{"compound": "GaAl6N7", "space_group": "R3m", "system": "+1% isotropic strain within the (0001) plane", "method": "SevenNet-l3i5+D3(BJ) (machine-learned potential)", "volume [Å³ per atom]": 11}
{"compound": "Pb2NiN2", "space_group": "I4/mmm", "method": "vdW-DF2", "volume [Å³ per atom]": 20}
{"compound": "NaAlTe2", "space_group": "I4/mcm", "system": "under an applied pressure of 1 GPa", "method": "GGA-PBEsol", "volume [Å³ per atom]": 27}
{"compound": "W3MoSe8", "space_group": "Imm2", "system": "+1.6% isotropic strain within the (010) plane", "method": "GFN1-xTB (tight binding)", "volume [Å³ per atom]": 20}
{"compound": "In3GaSe2S2", "space_group": "P3m1", "method": "MACE-MPA-0+D3(BJ) (machine-learned potential)", "volume [Å³ per atom]": 27}
{"compound": "Pb2HfTiO6", "space_group": "Pmm2", "method": "MACE-MPA-0 (machine-learned potential)", "volume [Å³ per atom]": 14}
{"compound": "Ti", "space_group": "Im-3m", "method": "GGA-PBEsol", "volume [Å³ per atom]": 17, "experiment": "volume 17.68 Å³/atom (298 K, diffraction)"}
{"compound": "NaAu2Cu2P4", "space_group": "P-3m1", "method": "LDA", "volume [Å³ per atom]": 18}
{"compound": "Ga3PO7", "space_group": "R3m", "system": "+2% biaxial strain in the (0001) plane", "method": "GFN1-xTB (tight binding)", "volume [Å³ per atom]": 12, "experiment": "unstrained Ga3PO7 (R3m): volume 10.98 Å³/atom (293 K, diffraction)"}
{"compound": "W2CoPt", "space_group": "Pmm2", "method": "EAM (force field)", "volume [Å³ per atom]": 15}
{"compound": "FeCo2Pt", "space_group": "Pmmm", "method": "EAM (force field)", "volume [Å³ per atom]": 12}
{"compound": "ilmenite sodium bismuthate(V)", "space_group": "R-3", "system": "under an applied pressure of 1.5 GPa", "method": "PET-MAD-S 1.6 (machine-learned potential)", "volume [Å³ per atom]": 14, "experiment": "NaBiO3 (R-3) at ambient pressure: volume 14.30 Å³/atom (diffraction)"}
{"compound": "SnSi3O8", "space_group": "Cmmm", "system": "[001] axis strained uniaxially by -0.8%", "method": "PET-OMat-S (machine-learned potential)", "volume [Å³ per atom]": 9}
{"compound": "Pr3InC", "space_group": "Pm-3m", "method": "GGA-PBE", "volume [Å³ per atom]": 26}
{"compound": "Sn2GeSi", "space_group": "R3m", "method": "GGA-PBE", "volume [Å³ per atom]": 29}
{"compound": "In3P2As", "space_group": "Cc", "system": "[001] axis strained uniaxially by +1%", "method": "GFN1-xTB (tight binding)", "volume [Å³ per atom]": 27}
{"compound": "Ge7Si", "space_group": "P3m1", "method": "GGA-PBEsol", "volume [Å³ per atom]": 23}
{"compound": "Ge2BiSbTe5", "space_group": "Cm", "system": "+3% isotropic strain within the (010) plane", "method": "CHGNet 0.3.0 (machine-learned potential)", "volume [Å³ per atom]": 33}
{"compound": "ZnSiSb2", "space_group": "I-42d", "method": "PET-OMAD-S (machine-learned potential)", "volume [Å³ per atom]": 27}
{"compound": "Al2PAs", "space_group": "R3m", "system": "-1.2% biaxial strain in the (0001) plane", "method": "GGA-PBE", "volume [Å³ per atom]": 22}
{"compound": "InAl3NAs3", "space_group": "Cm", "method": "GGA-PBEsol", "volume [Å³ per atom]": 20}
{"compound": "Co3ZnF8", "space_group": "P2/m", "system": "[010] axis strained uniaxially by +1.5%", "method": "PET-OMat-S (machine-learned potential)", "volume [Å³ per atom]": 12}
{"compound": "PbSc2Te4", "space_group": "I-4m2", "system": "under an applied pressure of 3 GPa", "method": "revPBE", "volume [Å³ per atom]": 31}
{"compound": "ScTaO4 (scandium orthotantalate)", "space_group": "P-4m2", "method": "SevenNet-0 (machine-learned potential)", "volume [Å³ per atom]": 11}
{"compound": "Mg3SeTe2", "space_group": "P-3m1", "method": "GGA-PBEsol", "volume [Å³ per atom]": 24}
{"compound": "TiAl3-type NbGa3", "method": "MACE-MPA-0 (machine-learned potential)", "volume [Å³ per atom]": 16, "experiment": "volume 15.65 Å³/atom (293 K, diffraction)"}
{"compound": "ZrTi3N4Cl4", "space_group": "Cmm2", "method": "PET-OMat-S+D3(BJ) (machine-learned potential)", "volume [Å³ per atom]": 17}
{"compound": "MgO (magnesia)", "space_group": "P4/mmm", "method": "LDA", "volume [Å³ per atom]": 15, "experiment": "MgO (Fm-3m): volume 9.31 Å³/atom (296 K, diffraction)"}
{"compound": "Ni6GaSn", "space_group": "P-6m2", "system": "+2.4% biaxial strain in the (0001) plane", "method": "SevenNet-l3i5 (machine-learned potential)", "volume [Å³ per atom]": 13}
{"compound": "BaSrHfNbO6", "space_group": "P4/nmm", "method": "MACE-MPA-0 (machine-learned potential)", "volume [Å³ per atom]": 14}
{"compound": "zinc blende aluminium arsenide", "system": "[001] axis strained uniaxially by +1.5%", "method": "PBE+D3(BJ)", "volume [Å³ per atom]": 23, "experiment": "unstrained AlAs (F-43m): volume 22.67 Å³/atom (diffraction)"}
{"compound": "SnGe2Te3", "space_group": "Cm", "method": "GGA-PBEsol", "volume [Å³ per atom]": 28}